At the vdW-DF2 level, Be4CuAl [F-43m] ((110)-plane biaxial strain: -1.5%) shows a N(E) within ~0.2 eV of E_F of 0.131 states/eV per atom.
According to PBEsol, AgAuCu2In8 [P422] has an average volume per atom of 20.5 Å³/atom.
At the SevenNet-0+D3(BJ) (machine-learned potential) level, Cu2InAlO4 [Imm2] shows a ΔE_f of -1.59 eV atom⁻¹.
At the PBE level, InScAl2O6 [P21/c] shows a m_h* (harmonic average over directions) of 1.259 m_e, a polycrystalline shear modulus in the Voigt-Reuss-Hill approximation of 61.63 GPa and a VRH-averaged elastic modulus E of 159.7 GPa.
At the r2SCAN level, Nb3WO8 [Cmmm] shows an a of 6.987 Å, a b lattice parameter of 7.019 Å, a length of lattice vector c of 5.697 Å, a calculated density of 7.020 g/cm³ and an average nearest-neighbor distance of 1.999 Å.
At the rigid-ion Morse (force field) level, Ba2SrTi3O9 [Cmmm] (under an applied pressure of 12 GPa) shows an average volume per atom of 11.8 Å³/atom.
According to PBE, KMgSb [P4/nmm] (-1% biaxial strain in the (001) plane) has a lowest zone-center optical phonon frequency (negative if imaginary) of 73.70 1/cm.
At the PBEsol level, W2ReO9 [Cmmm] shows a ΔE_f of -2.00 eV atom⁻¹.
According to r2SCAN, Si7C [Amm2] (-2.4% biaxial strain in the (001) plane) has a first-shell Si bond distance (max.) of 2.369 Å and an ε_⊥ (normal to the (001) plane) of 1.705 %.
At the PBE level, IrCo2Ni [P3m1] (+1% uniaxial deformation along [1-100]) shows an average strain perpendicular to the loading direction of -0.286 %.
According to r2SCAN, Y2SiGeO7 [Cm] (uniaxial strain ∥ [010]: -3%, transverse dimensions constant) has an average nearest-neighbor distance of 1.768 Å, a shortest center-to-vertex distance in the Y coordination polyhedron of 2.192 Å and a first-shell Y bond distance (max.) of 2.327 Å.
At the PBE level, GaAl2SbAs2 [I-4m2] shows a lowest zone-center optical phonon frequency (negative if imaginary) of 67.12 1/cm.
At the PBEsol level, NaSi [Pm-3m] shows a N(E) within ~0.2 eV of E_F of 0.402 states/eV per atom, an avg. Fermi velocity v_F of 11.29 10⁵ m/s and a ΔE relative to C2/c of 465.9 meV atom⁻¹.
At the PBE level, V3Mo2B [P4_132] shows an average volume per atom of 13.3 Å³/atom.
At the PET-MAD-S 1.6+D3(BJ) (machine-learned potential) level, In2GeSiO7 [Cm] ((001)-plane biaxial strain: -1.5%) shows an average volume per atom of 12.2 Å³/atom.
According to PBEsol, Sr2GaSbO6 [Fm-3m] has an average volume per atom of 12.2 Å³/atom.
At the GFN1-xTB (tight binding) level, ZrSi5N8 [Pm] (remark: doubtful) shows a CBM effective mass of 4.71 m_e.
According to MACE-MPA-0 (machine-learned potential), Mn3FeP4 [Pm] (+1.5% biaxial strain in the (010) plane) has an average volume per atom of 11.5 Å³/atom.
According to PW91, Mg3ZnO4 [Cmmm] (remark: doubtful: it includes the strain energy of another functional's geometry) has a ΔE relative to P4/mmm of -1.24 meV atom⁻¹.
Measurements on unstrained CsSnI3 (Pnma) find a volume of 43.59 Å³/atom (300 K, diffraction). At the PBEsol level, cubic perovskite CsSnI3 ((111)-plane biaxial strain: -1.6%) shows an average volume per atom of 46.2 Å³/atom.
According to PET-MAD-S 1.6 (machine-learned potential), Mg5HgS3Te3 [P3m1] has a ΔE_f of -1.09 eV atom⁻¹.
According to LDA, ZnCd2F2Br4 [Immm] has an average volume per atom of 26.2 Å³/atom.
At the PBEsol level, BiAlO3 [R3m] shows a CBM effective mass of 1.25 m_e.
At the SCAN level, TiWCN [R3m] shows a N(E) within ~0.2 eV of E_F of 0.318 states/eV per atom and an avg. Fermi velocity v_F of 6.447 10⁵ m/s.